| crystal | space group | case | measured | method | remark | result |
|---|---|---|---|---|---|---|
| tetragonal PbTiO₃ | - | uniaxial strain ε = +3% along [100] | - | GGA-PBE | - | strain energy 4.462 meV atom⁻¹; axial stress under uniaxial loading (tensile positive) 3.421 GPa |
| FeCo2Ni | P4/mmm | - | - | DFT-LDA | - | N(E) within ~0.2 eV of E_F 1.079 states/eV per atom; near-E_F spin polarization -35.77 %; maximum spin magnetic moment on a single atom 2.467 μ_B |
| orthorhombic ZrTa₃Si₄ | Pmm2 | - | - | PW91 | - | N(E) within ~0.2 eV of E_F 0.472 states/eV per atom |
| TiSi | Cmmm | - | TiSi (orthorhombic, Pnma): density = 4.34 g/cm³ (printed as specific gravity) | GGA-PBEsol | - | lattice constant a 3.608 Å; unit cell dimension b 4.132 Å; length of lattice vector c 3.789 Å; ρ_calc 4.466 g/cc; mean nearest-neighbor separation 2.616 Å |
| hexagonal TaMoO₄ | P6̄m2 | - | - | GGA-PBE | - | N(E) within ~0.2 eV of E_F 0.491 states/eV per atom |
| Pb2SSe | P4/mmm | at 1 GPa | PbS0.5Se0.5 (alloy, Fm-3m) at ambient pressure: band gap = 0.33 eV (300 K) | GGA-PBEsol | - | theoretical energy gap 0.00 eV |
| tetragonal KMnBi | P4/nmm | - | ordered moment = 4.5 μB (for Mn, give or take 0.1, at 8.5 K, by neutron diffraction, on a powder) | HSE | - | theoretical minimum direct energy gap 1.177 eV; maximum spin magnetic moment on a single atom 4.403 μ_B |
| rhombohedral MnAg | R3̄m | - | - | PET-OMat-S (machine-learned potential) | not the ground state | lowest optical phonon frequency at Γ (imaginary shown as negative) 102.7 1/cm |
| zinc-blende CdSe | F-43m | - | CdSe (P63mc): volume = 28.05 Å³/atom (diffraction) | r²SCAN | - | cell volume per atom 28.9 A^3/atom |
| Na9Ga4 | Cmcm | at 1 GPa | - | r²SCAN | - | cell volume per atom 24.5 A^3/atom |
| monoclinic InGaSb₂ | Cm | (100) biaxial strain, ε_∥ = +2.4%, ε_⊥ = 0 | - | PET-OMAD-S (machine-learned potential) | - | strain energy 11.67 meV atom⁻¹; average of the two in-plane principal stresses (tension taken as positive) 2.345 GPa |
| rhombohedral Li₂NbTaO₆ | R3̄ | - | - | GGA-PBE | - | E_f -2.65 eV per atom |
| trigonal WMoS₃Te | P3m1 | (0001) biaxial strain, ε_∥ = -4.5%, ε_⊥ = 0 | - | PBE+D3(BJ) | - | strain energy 70.50 meV atom⁻¹; average of the two in-plane principal stresses (tension taken as positive) -14.54 GPa |
| orthorhombic TiMoTe₄ | Pmn2₁ | - | - | rev-vdW-DF2 | - | N(E) within ~0.4 eV of E_F 0.664 states/eV per atom |
| MoP | P-6m2 | - | - | r²SCAN | - | N(E) within ~0.2 eV of E_F 0.371 states/eV per atom; ⟨v_F⟩ 6.422 10⁵ m/s |
| Sr2HfSnO6 | P4/mmm | - | - | r²SCAN | - | theoretical minimum direct energy gap 3.894 eV |
| rhombohedral Mo₆Co₇ | R3̄m | +0.8% isotropic strain within the (0001) plane | - | SevenNet-l3i5 (machine-learned potential) | - | strain energy 2.548 meV atom⁻¹; average of the two in-plane principal stresses (tension taken as positive) 3.961 GPa |
| Mn2NCl | P-4m2 | - | - | MACE-MPA-0 (machine-learned potential) | - | bulk modulus K 69 GPa |
| PdSb | P63/mmc | started as wurtzite | PdSb (B8_1, P63/mmc): band gap = 0 eV (a metal, no gap) | GGA-PBE | - | theoretical energy gap 0.00 eV |
| orthorhombic CdSnMgO₃ | Pmm2 | - | - | r²SCAN | - | lattice constant a 3.566 Å; unit cell dimension b 11.79 Å; length of lattice vector c 4.939 Å; ρ_calc 4.854 g/cc; mean nearest-neighbor separation 2.016 Å; d_min(Mg–first shell) 1.931 Å |
| In8P3As5 | R3m | - | - | GGA-PBEsol | - | cell volume per atom 27.2 A^3/atom |
| rhombohedral In₂TeSe | R3m | - | - | PBE+D3(BJ) | - | lattice constant a 4.189 Å; length of lattice vector c 50.74 Å; ρ_calc 5.636 g/cc; mean nearest-neighbor separation 2.755 Å |
| tetragonal AgCu₂Br₃ | I4̄m2 | - | - | r²SCAN+D4 | - | theoretical minimum direct energy gap 0.785 eV |
| monoclinic Sc₂GeSiO₇ | Cm | - | - | SevenNet-l3i5 (machine-learned potential) | - | bulk modulus K 147 GPa |